Calculated properties

According to HSE06, CdZn2SeTe2 (I-4m2, No. 119) has a calculated E_g^dir of 1.686 eV.
According to HSEsol, a (11-20)-oriented surface of cesium strontium bromide (CsSrBr3) (R3c, No. 161) (12.5 Å thick film) has a calculated E_g^dir of 5.239 eV.
At the HSE12 level, the ordered Sc0.5In0.25Al0.25N (110) surface (P4/mmm, No. 123) (4.4 Å thick film) shows a calculated E_g^dir of 1.801 eV.
At the HISS level, a (11-20)-oriented surface of indium tin bromide (InSnBr3) (R3c, No. 161) (8.0 Å thick film) shows a calculated E_g^dir of 3.189 eV.
According to LDA, ordered Hf0.25Zr0.5Ti0.25S2 (P2, No. 3) has a calculated E_g^dir of 0.696 eV.
At the WC level, a (100)-oriented surface of beryllium cadmium sulfide (BeCd3S4) (I-42m, No. 121) (14.0 Å thick film) shows a calculated E_g^dir of 0.769 eV.
According to HSE06, the Tl2PtCl4Br2 (101) surface (I4/mmm, No. 139) (5.7 Å thick film) has a calculated E_g^dir of 2.950 eV.
At the AM05 level, the (11-20) surface of CaMg2PBi (P3m1) (8.9 Å film) shows a calculated E_g^dir of 0.987 eV.
According to SCAN, the (010) surface of LiC2HO2 (P-1) (14.1 Å film) (remark: doubtful: the result may owe much to the strain of another method's geometry) has a calculated E_g^dir of 3.429 eV.
According to HSE06, the ordered CdS0.2Te0.8 (100) surface (I-4m2, No. 119) (4.5 Å thick film) has a calculated E_g^dir of 2.406 eV.
According to LDA, the ordered CdSe0.8Te0.2 (100) surface (I-4, No. 82) (14.6 Å thick film) has a calculated E_g^dir of 0.631 eV. Experiment gives CdSe0.8Te0.2 (alloy, P63mc) a band gap of 1.56 eV (film, optical absorption).
At the HSEsol level, a (110)-oriented surface of barium zirconium oxide (Ba2Zr3O8) (C2/m, No. 12) (17.2 Å thick film) shows a calculated E_g^dir of 5.312 eV.